Calculated properties

r2SCANh predicts that Mg2Ti3O8 (P63mc) has a calculated Eg^dir of 4.22 eV, a calculated density of 3.78 g/cm^3 and an energy relative to the most stable decomposition products of 50 meV/atom.
HSE06+D3 gives Ag2HgSI2 (Cmc21) a total magnetic moment per atom of 0.0 μB/atom.
r2SCAN+U gives double perovskite Ca2CoWO6 a total magnetic moment per atom of 0.0 μB/atom.
the Bethe-Salpeter equation (on r2SCAN's bands) predicts that TiV2O7 (Pa-3) (gap: HSE06) has a BSE-calculated electron–hole binding energy of the lowest-lying spin-singlet exciton of 0.542 eV, a first bright exciton energy above S1 of 225 meV and an offset above S1 of the lowest singlet exciton that is not optically dark of 206 meV.
DFT-r2SCAN predicts that PrNiGe2 (Cmcm) (remark: 4f moments left out) has a total magnetic moment per atom of 0.0 μB/atom. Experiment gives it a saturation moment per atom of 0.6375 μB (along b, 5 K, SQUID magnetometry at 5 T along the easy b axis).
DFT-HSE06 gives SeF4 (P212121) a calculated band-gap energy of 6.1 eV.
DFT-r2SCAN gives W5B18P (P3m1) a total magnetic moment per atom of 0.0 μB/atom.
DFT-r2SCAN predicts that the (211) surface of ScMgAl2 (P4/mmm) has a work function of 3.8 eV.
DFT-r2SCAN gives TiVC2 (R-3m) an elongation of the equilibrium crystal shape of 1, a particle flatness (Wulff model) of 1, a Wulff area fraction of the main facet family of 100 %, a weighted surface energy γ̄ (Wulff shape) of 1.52 J/m2, a formation energy E_f of 5 nm NPs of -0.635 eV/atom and an ECS sphericity of 0.81.
r2SCAN+rVV10 gives ZrV2Ga4 (I4/mmm) a maximum local moment m_max of 1.38 Bohr magnetons, a magnetization of 0.00 T, an absolute DOS spin polarization at EF of 0.00 % and an energy of the lowest non-ferromagnetic order relative to the ferromagnetic state of -98 meV per magnetic atom.
DFT-PBEsol gives a (111) slab of Ti2AuBe2 (P4/mbm) a work function of 4.2 eV.
DFT-r2SCAN predicts that CuAsTe (Pnma) has a formation enthalpy of -0.1 eV/atom.
DFT-r2SCAN predicts that Cr9Pt18C (I4/mmm) (no spin) has an atomic volume of 14 Å3/atom.
DFT-r2SCAN predicts that a (210) slab of Cu3AsSe2S2 (C2) has a surface formation energy of 0.3 J/m2.
the study of a defect in DD-RSH-CAM (with r2SCAN+rVV10's lattice and size correction) gives Sn_i in SnO (Pmn21) a donor ionisation energy EC − ED calculated with DD-RSH-CAM of 1.43 eV.
DFT-r2SCAN gives a (001) slab of SrCu9Si2 (I41/amd) a surface formation energy of 1.4 J/m2.
DFT-HSE06 predicts that Ca2SF2 (P-3m1) has a calculated Eg^dir of 4.77 eV.
DFT-r2SCAN gives the (10-1) surface of ScAl3N4 (Cm) (remark: from the mean of two faces 1.8 eV apart) an E_vac − E_CBM (semilocal DFT) of 1.19 eV and a semi-local DFT ionization potential (IP) of 5.45 eV.
r2SCAN+U predicts that Na2BaMnV2O8 (P-3) has an atomic volume of 14 Å3/atom.
DFT-r2SCAN predicts that a (312) slab of Nb6RhAu (Pm-3) has a work function of 3.9 eV.
DFT-HSE06 gives CaSnGeO5 (C2/c) a calculated band-gap energy of 4.5 eV.
HSE06, as a correction to r2SCAN+rVV10 predicts that the (101) surface of Li2C2 (Immm) has an IP (HSE06) of 6.34 eV and an electron affinity χ calculated with HSE06 of 1.66 eV.
DFT-r2SCAN predicts that NdCoGe3 (I4mm) has an atomic volume of 18 Å3/atom.
DFT-r2SCAN predicts that TiPt2Cu (I4/mmm) has a bulk modulus K of 227 GPa.